At the DFT (r2SCAN) level, MgGa5 [P-62m, no. 189] shows a volume of 18 Å³ per atom.

At the PET-OMAD-S (machine-learned potential) level, ZrNb2Al [P4/mmm, no. 123] shows a volume of 18 Å³ per atom.

At the SevenNet-0 (machine-learned potential) level, ScNi4Cd [F-43m, no. 216] shows a volume of 14 Å³ per atom.

According to MS2, LuRu2Ga2B [P4/mmm, no. 123] has a volume of 15 Å³ per atom.

According to DFT (r2SCAN), CaCdAgIn [F-43m, no. 216] has a volume of 23 Å³ per atom.

At the HISS level, CoAuCu [P3m1, no. 156] ((11-20) in-plane biaxial strain of +1%) shows a volume of 15 Å³ per atom.

At the DFT-PBEsol level, AgPb2Br5 [C2/c, no. 15] (P = 1 GPa) shows a volume of 28 Å³ per atom. Measurements on AgPb2Br5 (C2/c) at ambient pressure find a volume of 29.22 Å³/atom (diffraction).

According to r²SCAN+D3(BJ)-ATM, MgY2O4 [Imma, no. 74] has a volume of 14 Å³ per atom.

At the rev-vdW-DF2 level, Sr2MgP2 [Cmc21, no. 36] shows a volume of 27 Å³ per atom.

According to DFT-PBEsol, SnSSe [I41md] has a volume of 25 Å³ per atom.

At the PET-OMAD-S (machine-learned potential) level, Mg4TiSiO8 [F-43m, no. 216] shows a volume of 10 Å³ per atom.

At the DFT-PBEsol level, In2N [I41/amd, no. 141] shows a volume of 17 Å³ per atom.

At the optB88-vdW level, WVSiN [Pmm2, no. 25] shows a volume of 12 Å³ per atom.

At the DFT-PBEsol level, SrPdCd4 [F-43m] shows a volume of 22 Å³ per atom.

At the DFT-PBEsol level, Sc2Ag2AlGa [Amm2] shows a volume of 18 Å³ per atom.

At the SCAN level, Zr4AlAsN2 [P-6m2, no. 187] shows a volume of 16 Å³ per atom.

According to DFT (r2SCAN), Ti3Zn2In [P4/mmm, no. 123] has a volume of 16 Å³ per atom.

According to DFT-PBEsol, TiSi2O6 [P-31m] has a volume of 9 Å³ per atom.

According to DFT-PBEsol, VTa4NbC6 [P3m1, no. 156] has a volume of 11 Å³ per atom.

According to MACE-MPA-0 (machine-learned potential), Al3BNP3 [Cm, no. 8] (P = 6 GPa) has a volume of 15 Å³ per atom.

According to vdW-DF2, PtAg3 [Pm-3m, no. 221] (P = 4 GPa) has a volume of 18 Å³ per atom.

According to r²SCAN+D3(BJ), AgBC4P2N2 [Cmm2, no. 35] has a volume of 22 Å³ per atom.

According to SCAN+rVV10, CsPbBr3 [R-3c] has a volume of 40 Å³ per atom. Measurements on CsPbBr3 (Pnma) find a volume of 39.83 Å³/atom (diffraction).

According to PET-OMat-S+D3(BJ) (machine-learned potential), Ga4Te3Se [P3m1] has a volume of 29 Å³ per atom.